Calculated properties

(110)-oriented Hg$_{4}$Pt surface in Im$\bar{3}$m, No. 229 / PBE / surface energy γ: 0.46 J m⁻²
LaSrAsSe in P4/mmm, No. 123, face: (0 0 1) / a learned potential, on slabs that it relaxed and DFT didn't / weighted surface energy ⟨γ⟩ from the Wulff construction (slabs optimised with an ML potential, not with DFT): 0.62 J m⁻² / fractional contribution of the dominant facet family to the Wulff surface area, using MLFF-relaxed rather than DFT-relaxed slabs: 65 % / flatness of the equilibrium crystal shape from slabs relaxed with a machine-learning potential rather than DFT: 1.06 / Wulff shape elongation (MLIP-relaxed slabs, no DFT relaxation): 1 / ECS sphericity from MLFF-relaxed slabs without DFT relaxation: 0.81 / area fraction of {001} facets in the Wulff shape (MLIP-relaxed slabs, no DFT relaxation): 35 %
(101)-oriented AuThLa surface in Pnma, No. 62 / r²SCAN+rVV10 / surface energy γ: 1.13 J m⁻²
Pt$_{3}$LaGe$_{2}$ in P6/mmm, No. 191 / r2SCAN / D$_{calc}$: 12.89 g/cc / ΔE vs. competing phases: 184 meV/atom / cohesive energy E$_{c}$: 5.54 eV/atom / N(E$_{F}$): 0.66 per eV per atom
Sb2Te5O16F8 in P21/c, (100) surface / r²SCAN+rVV10 / electron affinity (semilocal DFT): 7.45 eV / IE (semilocal DFT): 9.77 eV
ThBiI$_{7}$ in C2/m, No. 12 / r²SCAN+rVV10 / D$_{calc}$: 5.51 g/cc / ΔE vs. competing phases: 40 meV/atom / cohesive energy E$_{c}$: 3.08 eV/atom
CaGa2O4 in Cmcm, O vacancy / the study of a defect (r²SCAN, against HSE06's band edges) / defect formation energy E$_{f}$ (E$_{F}$ at midgap, most favorable chemical potentials): -0.74 eV
AcRhGe in P4/nmm, (001) surface / r2SCAN / surface energy γ: 0.37 J m⁻²
W in Im-3m, (310) surface / PBE / surface energy γ: 3.76 J m⁻² [measured: W (Im-3m): mean surface energy = 2.9 J/m² (crystal-vapor)]
NaGeSbTe$_{3}$ in P3m1, No. 156 / r²SCAN+rVV10 / heat of formation: -0.36 eV/atom
Hg$_{2}$CaSrO$_{4}$ in R$\bar{3}$m, No. 166 / DD-r²SCANH with spin-orbit coupling / calculated E$_{g}$: 4.97 eV
Fe$_{2}$YB$_{2}$ in I4/mmm, No. 139, treated as non-magnetic / r2SCAN / heat of formation: -0.27 eV/atom
(010)-oriented AlGa$_{2}$I$_{5}$ surface in P2$_{1}$/c, No. 14, against: Si / r2SCAN / IE (semilocal DFT): 6.06 eV / electron affinity (semilocal DFT): 2.97 eV
TiN on nitride planes Al·Al·Al·Al·Ga·Al·Al·Ga·Al·Ga on GaN at +0.3% strain, In in channel plane 4 / our DFT code (PBE) (remark: planes in order from the GaN) / sheet carrier density n$_{s}$: 12.2 10¹²/cm² / minimum nitride-plane buckling: 0.58 Å / two-dimensional electron gas (2DEG) depth: 8.00 Å / subband energy separation: 0.957 eV
GaZn$_{4}$ in P$\bar{3}$m1, No. 164 / r²SCAN, with faces that PET-OMat relaxed and DFT didn't / nanoparticle formation energy at a size of 5 nm, from slabs relaxed only with a machine-learned interatomic potential: 0.102 eV/atom
Y$_{2}$O$_{2}$Se in P$\bar{3}$m1, No. 164 / r2SCAN / bulk modulus B: 118 GPa
AlNaGe$_{2}$O$_{6}$ in R3, No. 146 / r2SCAN / volume: 9.5 Å³/atom
ScF3 in Pm-3m / r²SCAN+rVV10 / calculated minimum direct energy gap: 7.54 eV
MoB$_{2}$P$_{4}$ in P6$_{3}$mc, No. 186 / HSE06 with spin-orbit coupling / calculated E$_{g}$: 1.17 eV
Pt$_{2}$Pr$_{2}$Ca in R$\bar{3}$, No. 148 / r2SCAN (remark: 4f moments left out) / total magnetic moment per atom: 0.00 Bohr magnetons per atom
TaScC$_{2}$ in R$\bar{3}$m, No. 166 / r2SCAN / D$_{calc}$: 8.87 g/cc / ΔE vs. competing phases: -38 meV/atom / cohesive energy E$_{c}$: 7.63 eV/atom / N(E$_{F}$): 0.12 per eV per atom
HfNa$_{2}$Br$_{6}$ in R$\bar{3}$, No. 148 / r²SCAN+rVV10 / volume: 29.6 Å³/atom
(101)-oriented Al$_{4}$Sr surface in I4/mmm, No. 139 / r²SCAN+rVV10 / vacuum work function: 3.01 eV [measured: Al4Sr (body-centred tetragonal, I4/mmm): work function = 3.05 eV (film, (001) face, UPS secondary electron cutoff)]
(100)-oriented PaCsO$_{3}$ surface in Fd$\bar{3}$m, No. 227 / r²SCAN+rVV10 / ionisation energy: 5.36 eV
crystal of WS$_{2}$ grown at anion share 0.9 and a temperature of 900 °C, with niobium doping of 10^20.7 per cm³ / VASP (PBEsol with hybrid band edges) / common logarithm of the number of holes per cubic centimeter: 20.70 / supersaturation Δμ: 0.197 eV
GaAs grown at 900 °C with anion share 0.65, incorporating 32% AlAs and 10^19.5 beryllium atoms per cm³ / our DFT code (r²SCAN) / common logarithm of the number of holes per cubic centimeter: 19.50 / decimal logarithm of the compensation charge density in cm⁻³: 14.81 / solid solubility as log10(atoms/cm³): 20.57 / supersaturation Δμ: -0.542 eV
PdMgAs in F$\bar{4}$3m, No. 216 / r2SCAN / D$_{calc}$: 6.21 g/cc / cohesive energy E$_{c}$: 3.49 eV/atom / N(E$_{F}$): 0.46 per eV per atom
ZrTlTe$_{2}$ in P3m1, No. 156 / r²SCAN+rVV10 / D$_{calc}$: 7.06 g/cc / cohesive energy E$_{c}$: 4.07 eV/atom / N(E$_{F}$): 0.669 per eV per atom
Cl|Si6|NC at −2% strain with 16×10¹² holes per cm² / VASP (PBE, rigid bands) / Stark-induced change in the band gap: -86 meV / applied gate voltage: -2.14 V / capacitive effective thickness: 1.69 nm
delafossite CoCuO$_{2}$ in R$\bar{3}$m, No. 166 / r2SCAN / total magnetic moment per atom: 0.00 Bohr magnetons per atom
crystal of InSe grown at anion share 1 and a temperature of 650 °C, with cadmium doping of 10^17.95 per cm³ / HSE06 defect energies in mass action / common logarithm of the number of holes per cubic centimeter: 17.14 / solid solubility as log10(atoms/cm³): 16.90 / supersaturation Δμ: 0.297 eV
Cu$_{2}$IrRh in R3m, No. 160 / r2SCAN / heat of formation: 0.05 eV/atom